Computed values

compound; symmetry; case; theory; remark; effective mass of electrons [mₑ]; observed
Cs2SnF2Br4; C2/m; -; vdW-DF-cx; -; 0.61; -
Ga4BPAs4; Imm2; -; DFT (PBEsol); doubtful: the gap is so narrow that the bands may be inverted; 0.20; -
C7H8O; P21; -; N12; -; 1.88; -
Cd5OTe4; I-4m2; -; DFT (PBEsol); -; 0.04; -
2H-tungsten diselenide; -; +2.25% shear strain between [1-100] and [11-20]; rev-vdW-DF2; doubtful; 0.48; -
Mg5SSe4; Immm; -; TASK; doubtful; 0.34; -
C11H7N; P21; +0.75% biaxial strain in the (001) plane; rVV10; doubtful: the cell isn't fully relaxed; 3.02; -
Sr4CaS5; I4/mmm; -; DFT (PBEsol); doubtful; 0.40; -
Bi2Ge2O7; Fd-3m; -; DFT (r2SCAN); -; 0.55; -
zinc silicate-V; -; -3.6% biaxial strain in the (100) plane; DFT (r2SCAN); -; 0.34; -
Sn3S2Se4; P3m1; -; mBEEF; -; 0.42; -
sulfur; P21/c; -; rev-vdW-DF2; doubtful; 1.54; -
YLuH2O2S2; Pm; -; DFT (r2SCAN); -; 1.33; -
HSbTe2; C2/m; -; r2SCAN+D3(BJ); -; 0.33; -
C4H6Cl10Ge4; P-1; -; DFT (LDA); -; 1.89; -
LaAlGa2O6; R-3; -; DFT (PBEsol); -; 0.40; -
RbCrTe2O8; P-3; -; DFT (r2SCAN); -; 0.61; -
LuBiC3N6; R3; -1% biaxial strain in the (0001) plane; HLE16; -; 1.20; -
LiCaLuF6; P3; +1.6% uniaxial strain along [1-100]; SG4; doubtful: the differences between the cells may be largely numerical noise or rounding; 0.56; -
C2H6Hg; P21/c; at 2 GPa; HLE17; -; 0.87; -
strontium aluminate; P21/m; -; DFT (r2SCAN); -; 1.19; -
orthorhombic bismuth sulfide; -; -2% uniaxial strain along [001]; rev-vdW-DF2; -; 0.54; Bi2S3 (Pnma): electron mass = 0.76 m_e (polycrystal, 3.4e+19 carriers per cm³, 295 K)
Na2CdBr4; Cmmm; -; mTASK; -; 0.72; -
CaHfN2; Pmmn; -; DFT (PBEsol); doubtful; 0.33; -
Na2BeSnP2; P3m1; -; DFT (PBEsol); -; 0.40; -
Ge2SeTe; Cm; -; LAK; -; 0.29; -
SrBF5; Pmn21; -; DFT (r2SCAN); -; 0.62; -
CsK2InBr4; I4/mmm; at 1 GPa; r2SCAN-L; -; 0.50; -
C6H4Br2O2S; Pc; -1% biaxial strain in the (001) plane; r2SCAN+D3(BJ); -; 1.01; -
LiTlBr2Cl2; Cm; -; r2SCAN+D3(BJ); -; 0.42; -
Zr3HfO8; Pmm2; -; TPSS; -; 0.82; -
C8H6N2S6; P21/c; at 1.5 GPa; TASK; -; 0.51; -